DFT results

Compound & Space group & System & Method & Remark & Result & measured \\
\hline
SnCaTe2 & #123 & - & PET-OMat-S (machine-learned potential) & without LO-TO splitting & highest optical phonon frequency at Γ 153 cm⁻¹ & - \\
alpha-GaAgO2 & - & -1% uniaxial deformation along [11-20] & DFT-HSE06 & - & atomic volume 12.0 Å3/atom & unstrained GaAgO2 (Pna21): volume = 13.59 Å³/atom (293 K, diffraction) \\
Ni8CrV & #83 & -1.2% (001) biaxial strain & DFT-r2SCAN & - & lowest optical-branch frequency at the BZ center (negative for an imaginary mode) 168.9 cm⁻¹ & - \\
InTl3K2Br6 & #5 & +1% (001) biaxial strain & DFT-r2SCAN & - & calculated bandgap energy 2.82 eV & - \\
Sr3SiO & #74 & - & DFT-r2SCAN & - & reciprocal of the direction-averaged inverse hole effective mass 0.138 m₀ & - \\
Hf2N2Te & #194 & - & DFT-r2SCAN & - & atomic volume 16.3 Å3/atom & - \\
CuRh4Ti5 & P4/mmm & - & DFT-r2SCAN & without LO-TO splitting & highest optical phonon frequency at Γ 272 cm⁻¹ & - \\
SnCdGeO5 & #15 & - & DFT (LDA) & - & calculated bandgap energy 1.66 eV & - \\
Fr2AsOCl4F & #107 & -1.6% uniaxial deformation along [001] & DFT-r2SCAN & without LO-TO splitting & highest optical phonon frequency at Γ 856 cm⁻¹ & - \\
Al2GaBN4 & #82 & at a pressure of 4 GPa & DFT-PBEsol & without LO-TO splitting & highest optical phonon frequency at Γ 804 cm⁻¹ & - \\
CdNa2SiSe4 & #82 & - & DFT-r2SCAN & - & a 6.655 Å; cell length c 10.05 Å; ρ_calc 3.747 g/cm3; mean nearest-neighbour distance 2.483 Å & - \\
Al2Fe3Ti & #123 & - & DFT-HSE06 & doubtful & atomic volume 12.3 Å3/atom & - \\